First-principles data

## rhombohedral ZnNiSrSi in R3m
DFT (PBEsol) results
volume: 19 Å³ per atom

## Sb2AsS2 in C2/m, +4.5% biaxial strain in the (100) plane
DFT-LDA results
volume: 24 Å³ per atom
experiment: unstrained Sb2AsS2 (C2/m): volume 24.04 Å³/atom (diffraction)

## tetragonal WBaO4, applied [001]–[110] shear of +2.25%
DFT (PBEsol) results
ΔE vs. the undeformed cell: 0.701 meV atom⁻¹
shear stress τ: 0.601 GPa

## alpha-cristobalite GeO2 in P41212, +1.2% shear strain between [100] and [001]
DFT (PBEsol) results
average electron effective mass: 0.45 m_e

## rhombohedral Cd3S2Se in R3m
PET-OMat-S (machine-learned potential) results
bulk elastic modulus: 50 GPa

## Ti2VRuN4 in P-6m2
r²SCAN+D3(BJ)-ATM results
theoretical band gap: 0.0 eV

## cubic AlLaO3 in Pm-3m
mBJ results
median of the energy distribution of optical transitions: 9.734 eV

## monoclinic WTiZr2Si4 in Pm
rev-vdW-DF2 results
remark: doubtful: it includes the strain energy of another functional's geometry
heat of formation: -0.6 eV per atom